Computed values

At the PET-OMAD-S (machine-learned potential) level, MgYScAl intermetallic [F-43m] shows a V/N of 22.2 Å3/atom. According to B3PW91, Y incorporated on the Ti sublattice in MgAgAs-type PtTiGe (1 in 8) (remark: doubtful) has a total spin magnetic moment of the cell of 0.250 μ_B and a maximum spin magnetic moment on a single atom of 0.028 μ_B. According to PBEsol, Al4Ni8Ti2ScZr [I4/mmm] has a V/N of 13.0 Å3/atom. According to r2SCAN+rVV10, the strontium manganese tin oxide Sr2Mn2SnO8 [C2/m] (remark: doubtful: it includes the strain energy of another functional's geometry) has an E_form of -2.46 eV/atom. According to r2SCAN+SOC, Ru3RhAl4 intermetallic [I4/mmm] has a density of states N(E) averaged over approximately E_F ± 0.4 eV of 0.575 states/eV per atom. At the SevenNet-0 (machine-learned potential) level, CdLiRbCsF6 [F-43m] shows a shear modulus (VRH average) of 8.41 GPa, a VRH Young's modulus of 23.24 GPa, a highest zone-center phonon frequency of the computed cell of 329.3 cm⁻¹, a Poisson's ratio from the Hill-averaged bulk and shear moduli of 0.382, an isotropic aggregate V_P of 3.142 km s⁻¹ and a S-wave velocity of the polycrystalline material of 1.371 km s⁻¹. At the HSE06 level, the (10-10) surface of Pd3AgCu2 intermetallic [P-3m1] (4.7 Å film) (remark: doubtful: the k-mesh, or the interpolation on it, may be too coarse) shows a density of states N(E) averaged over approximately E_F ± 0.2 eV of 0.305 states/eV per atom. According to SevenNet-0 (machine-learned potential), the (10-10) surface of vanadium chromium boride V2CrB6 [P6/mmm] (17.8 Å film) has a surface energy σ of 2.51 J/m^2. At the PBEsol level, the nickel niobium phosphide NiNbP2 [P6_3/mmc] shows an incompressibility of 198 GPa. According to v2-sregTM, the (100) surface of CoLaGeN [P4/nmm] (9.6 Å film) has a work function Φ of 3.20 eV. At the TM level, the (010) surface of MgCoGa2 intermetallic [P2_1/c] (10.7 Å film) shows a density of states N(E) averaged over approximately E_F ± 0.2 eV of 0.520 states/eV per atom. According to HISS, the (010) surface of Li3NbO4 [Pmn21] (11.2 Å film) has an ionization energy of 8.12 eV. At the PET-MAD-S 1.6 (machine-learned potential) level, Al2Rb2SeS3 [Pm] shows a V/N of 32.8 Å3/atom. At the optPBE-vdW level, a neutral native Ge interstitial in Ge5Si3C6 [P1] (28-atom cell) shows a density of states N(E) averaged over approximately E_F ± 0.4 eV of 0.101 states/eV per atom. According to PBEsol, the (110) surface of Ir2CoPt intermetallic [P4mm] (3.8 Å film) has a work function Φ of 5.59 eV. According to mBEEF, the (010) surface of MoPt5 intermetallic [Cmmm] (11.8 Å film) has a density of states N(E) averaged over approximately E_F ± 0.2 eV of 1.221 states/eV per atom. According to PBEsol, Pb7SnS2Se2Te4 [I4mm] has a density ρ of 7.943 g/cm3, a nearest-neighbor distance averaged over all atoms of 2.984 angstrom, a unit cell dimension a of 6.234 angstrom, a c-axis lattice parameter of 24.76 angstrom, an average distance from Pb to its 6 nearest neighbors of 3.115 angstrom and an average distance from Sn to its 6 nearest neighbors of 3.097 angstrom. At the PBEsol level, the (11-20) surface of Rb4SSe [R-3m] (5.5 Å film) shows a surface energy σ of 0.21 J/m^2. Experimentally, PtSi (Pnma) has a formation enthalpy of -120 kJ/mol (298.15 K). At the WC level, MnP-type PtSi (remark: doubtful: it includes the strain energy of another functional's geometry) shows an E_form of -0.69 eV/atom. At the PBEsol level, the (001) surface of lacunar spinel GaTi4S8 (4.9 Å film) shows a density of states N(E) averaged over approximately E_F ± 0.2 eV of 0.801 states/eV per atom. According to WC, a neutral K monovacancy in potassium gallium antimonide KGaSb4 [Pnma] (48-atom cell, from the pure elements) (remark: doubtful: it includes the strain energy of another functional's geometry) has an energy of formation of 2.25 eV. According to PBEsol, Li incorporated on the Si sublattice (next to 1 C) in Ge5Si2C9 [Pm] (25% Li) has a unit cell dimension a of 5.988 angstrom, a unit-cell parameter b of 2.810 angstrom, a c-axis lattice parameter of 11.07 angstrom, an average distance from the dopant site to its nearest neighbor of 1.945 angstrom and a per-atom volume change ΔV/V_0 of 0.040 %. According to PBEsol, NH4At [P-43m] has an E_form of -0.51 eV/atom. At the PBEsol level, MgScAu2 intermetallic [P6_3/mmc] (remark: without LO-TO splitting) shows an ω_max(Γ) of 298 cm⁻¹.